Calculated properties

Task: estimate the SevenNet-l3i5 (machine-learned potential) result for GeSiCSn in Pmn2₁, #31 (uniaxially strained by +3% along [100]).
Answer: strain-induced change in total energy 6.621 meV per atom and uniaxial stress (tension positive) 4.034 GPa

Q: What does RPBE give for Os₂HgZn₄Ga in R3̄m, #166?
A: The formation energy from the elements is 0.3 eV per atom.

Task: estimate the PBE+D4 result for CdZnSe2 in P-4m2.
Answer: mean atomic volume 26 Å³/atom

Q: What does PBEsol give for Li₂CuBi in Fm3̄m, #225 (at a pressure of 4 GPa)?
A: The lattice parameter along the a axis is 6.250 angstrom, the mass density is 7.791 g/cm3, the average nearest-neighbor distance ⟨dNN⟩ is 2.706 angstrom, the minimum first-shell distance around Li is 2.706 angstrom, the distance from lithium to the furthest atom in its first coordination sphere is 2.706 angstrom and the volume change is -7.102 %.

Task: estimate the r2SCAN result for Na2ZnHfO4 in C2/m.
Answer: computed direct band gap 3.968 eV

Q: What does HSE06 give for Hg₄Zn₄S₇Se in P3m1, #156 (uniaxially strained by -1.5% along [0001])?
A: The computed direct band gap is 1.116 eV.

Task: estimate the PBEsol result for ZrO2 in P42/nmc.
Answer: lowest Γ-point phonon frequency excluding acoustic modes (imaginary reported as negative) 117.5 1/cm

Q: What does PBEsol give for hcp Mg (uniaxially strained by +1.5% along [112̄0])?
A: The average DOS within approximately ±0.2 eV of the Fermi level is 0.422 states/eV per atom and the uniaxial stress (tension positive) is -0.153 GPa.

Measurements on BaTiO3 (Amm2) at ambient pressure find a volume of 12.85 Å³/atom (diffraction).
Q: What does PBEsol give for orthorhombic perovskite BaTiO₃ (at a pressure of 3 GPa)?
A: The mean atomic volume is 12 Å³/atom.

Q: What does LDA give for MgMn2SbBi in P3m1?
A: The formation energy from the elements is 0.3 eV per atom.

Task: estimate the GLLB-SC result for CsCl-type CsAu in Pm3̄m, #221 (at a pressure of 1 GPa).
Answer: harmonic average of the effective mass of holes over crystal directions 0.275 mₑ

Q: What does PBE give for ZrVSi₂ in Pmmm, #47?
A: The average DOS within approximately ±0.2 eV of the Fermi level is 0.778 states/eV per atom, the Fermi velocity averaged over the Fermi surface is 3.655 10⁵ m/s, the Hill shear modulus is 51.84 GPa, the aggregate Young's modulus Y (VRH) is 137.5 GPa, the νH is 0.326 and the longitudinal wave speed cL in a polycrystal is 6.168 km s⁻¹.